At the B3LYP level, Al16Cu16S16SnTe15 (P1) (non-spin-polarized) shows a calculated band gap of 1.74 eV.

According to r2SCANh, Sr7ZnSn8O24 (P-4m2) has a calculated band gap of 3.32 eV.

According to r²SCAN, lithium magnesium zirconium nitride (Li4MgZr3N6) (P3m1) has a calculated band gap of 0.00 eV.

According to r2SCAN+rVV10, AlFO3Sr2 (P4/nmm) has a calculated band gap of 4.03 eV.

At the HSE06 level, KLaBi2O5 (Pnma) shows a calculated band gap of 3.01 eV.

At the HSE06 level, Tl2Sr11Zn23O36 (Pm) shows a calculated band gap of 2.65 eV.

At the r²SCAN level, hafnium indium boride (Hf3InB4) (P-6m2) shows a calculated band gap of 0.00 eV.

According to HSE06, FO3SiY (P-62c) has a calculated band gap of 7.23 eV.

According to r2SCANh, ruthenium niobium oxide (Ru2Nb3O10) (P42/mnm) has a calculated band gap of 0.70 eV.

At the GW (G0W0 from r2SCAN) level, P2S6Sr2 (P21/c) (start: r²SCAN) shows a calculated band gap of 4.99 eV.

At the r²SCAN level, Ta2NiOs3Rh2 intermetallic (P-4m2) shows a calculated band gap of 0.00 eV.

According to HSE06, Cl4I2LaY (R32) has a calculated band gap of 4.58 eV.

At the HSE06 level, neodymium niobium oxide (NdNb3O9) (Pna21) (remark: 4f levels left out) shows a calculated band gap of 3.64 eV.

According to r²SCAN, Ga2Si2O7 (P-1) has a calculated band gap of 4.56 eV.

At the HSE06 level, ThTeSe (Pnma) shows a calculated band gap of 0.59 eV.

According to HSE06, tin selenide (SnSe2) (Fd-3m) has a calculated band gap of 0.95 eV. Experiment gives SnSe2 (trigonal, P-3m1) a band gap of 0.97 eV.

At the DD-r2SCANH level, calcite-type AlBO3 (R-3c) shows a calculated band gap of 10.12 eV.

At the DD-r2SCANH with spin-orbit coupling level, CuAlSi2N4 (Pc) shows a calculated band gap of 4.43 eV.

At the HSE06 with spin-orbit coupling level, NiAs-type MgSe (P63/mmc) shows a calculated band gap of 3.22 eV. As measured, MgSe (zinc blende, F-43m) has a band gap of 4.05 eV (300 K).

At the r2SCAN+U level, sodium manganese iron oxide (NaMn2FeO6) (P63/mcm) shows a calculated band gap of 1.91 eV.

At the HSE06 level, calcium aluminum selenide (CaAl2Se4) (I-4) shows a calculated band gap of 4.04 eV.

At the SCAN level, chalcopyrite As2CdSi shows a calculated band gap of 1.00 eV. In the lab, As2CdSi (I-42d) shows a band gap of 1.55 eV.

At the HSE06 level, actinium thorium oxide (Ac2Th2O7) (Fd-3m) shows a calculated band gap of 3.86 eV.

At the r²SCAN level, O47Si24Tc (P1) shows a calculated band gap of 1.16 eV.